| formula | symmetry | system | method | remark | result | expt. |
|---|---|---|---|---|---|---|
| MgCr5Se8 | I-4m2 | Mo substituting for Cr (4-fold site), 1 in 10 | WC | doubtful: it includes the strain energy of another functional's geometry | substitution energy E_sub 1.6 eV | - |
| PrMnGe | P4/nmm, no. 129 | (100) face, 8.0 Å thick film | PBEsol+DMFT | 4f levels left out | calculated bandgap 0.0 eV | - |
| AlB4N5 | I-4 | neutral N vacancy (3-fold site), 30-atom cell | GW (G0W0 from r2SCAN) | - | calculated largest E_g near the Fermi energy 2.123 eV; calculated energy of the lowest unoccupied state relative to the highest occupied state 1.980 eV | - |
| Y₂PtGa₈ | P4/mmm, no. 123 | neutral Pt vacancy (V_Pt), relative to the pure elements, supercell of 44 atoms | HSE06 hybrid DFT | doubtful: it includes the strain energy of another functional's geometry | energy of formation 3.1 eV | - |
| Rb₂HOBr | P2₁/m, no. 11 | (010) face, 11.0 Å thick film | HISS | - | electron affinity 1.1 eV | - |
| BaIr₄In₆ | - | (001)-oriented slab, thickness t ≈ 10 Å (ordered-cell indices) | HSE06 hybrid DFT | - | calculated bandgap 0.0 eV | - |
| Na₂CdSnO₄ | P2/m, no. 10 | neutral Na self-interstitial (Naᵢ), 32-atom simulation cell | HSE06 hybrid DFT | - | calculated largest E_g near the Fermi energy 2.542 eV; calculated energy of the lowest unoccupied state relative to the highest occupied state 0.000 eV | - |
| Li₄ZnN₂ | R3̄m, no. 166 | neutral O interstitial (Oᵢ), 28-atom simulation cell | DD-PBE0 | - | calculated largest E_g near the Fermi energy 2.221 eV; calculated energy of the lowest unoccupied state relative to the highest occupied state 2.221 eV | - |
| USSe | Pnma, no. 62 | - | HSE06 hybrid DFT | - | magnetization M 0.7 μ_B/atom | saturation moment per atom 0.5 μB (magnetisation) |
| indium pyrosilicate | Fd3̄m, no. 227 | Bi incorporated on the In sublattice (Bi_In), 1/8 substitution | DD-RSH-CAM | - | calculated largest E_g near the Fermi energy 4.580 eV; calculated energy of the lowest unoccupied state relative to the highest occupied state 4.580 eV | - |
| Cs3RbNa2As2 | P3m1 | (11-20) surface, 13.5 Å film | DFT (PBEsol) | - | electron affinity 2.4 eV | - |
| Sc₂Zr₂SeS₅ | Pm, no. 6 | - | SevenNet-0 (machine-learned potential) | - | polycrystalline shear modulus in the Voigt-Reuss-Hill approximation 25.40 GPa; Hill-averaged Young's modulus 60.95 GPa; highest phonon frequency at q = 0 for the cell used in the calculation 331.1 1/cm; energy of mixing ΔE_mix (reference states: ScZrSe₃ and ScZrS₃, both in space group P6̄c2) 1.609 meV/atom; Voigt-Reuss-Hill Poisson ratio ν_VRH 0.200; polycrystalline longitudinal elastic wave velocity v_l 4.253 km s⁻¹ | - |
| fergusonite yttrium orthoniobate | C2/c, no. 15 | Gd incorporated on the Y sublattice (Gd_Y), 1/4 substitution | OFR2 | - | total magnetization of the cell 7 μB; highest spin magnetic moment among all atomic sites 6.647 μB | - |
| Hf₂V₃Co | R3̄m, no. 166 | neutral B interstitial (Bᵢ), 24-atom simulation cell | DFT (PBEsol) | - | density of states N(E) averaged over approximately E_F ± 0.4 eV 0.997 states/eV per atom | - |
| Ge₂Si₁₀H₃ | - | free-standing 2D crystal, Br substitution at the outermost H sites | TM | - | ionization potential (IP) 5.2 eV | - |
| Sr₂Cu | I4/mcm, no. 140 | (100) face, 11.4 Å thick film | HSE06 hybrid DFT | - | density of states N(E) averaged over approximately E_F ± 0.2 eV 0.688 states/eV per atom | - |
| Mn₂TiSe₄ | Cm, no. 8 | (010) face, 7.0 Å thick film | HSE06 hybrid DFT | doubtful: it includes the strain energy of another functional's geometry | surface energy per unit area 0.2 J/m2 | - |
| Mg₄Ag₃ | R3̄, no. 148 | - | DFT-LDA | doubtful | density of states N(E) averaged over approximately E_F ± 0.4 eV 0.325 states/eV per atom | - |
| Co₂ZnSn₄ | R3̄m, no. 166 | (101̄1) face, 3.6 Å thick film | BLYP | doubtful: it includes the strain energy of another functional's geometry | surface energy per unit area 0.5 J/m2 | - |
| Ta2W2SSe7 | P3m1 | neutral W vacancy (next to 6 Se), 48-atom cell | optB88-vdW | - | density of states N(E) averaged over approximately E_F ± 0.4 eV 0.512 states/eV per atom | - |
| Sn3Ge3Si | P1 | - | HSE12s | - | density of states N(E) averaged over approximately E_F ± 0.4 eV 0.053 states/eV per atom | - |
| Ti₅C₂N₃ | Immm, no. 71 | - | DFT (PBEsol) | - | Debye temperature from elastic constants 973.7 K | - |
| MoRuIrO₆ | P3m1, no. 156 | - | optB88-vdW | - | calculated bandgap 0.0 eV | - |
| Ca₃Ga₄Al₂ | C2/m, no. 12 | (010) face, 6.6 Å thick film | r2SCAN meta-GGA | - | electron work function 3.7 eV | - |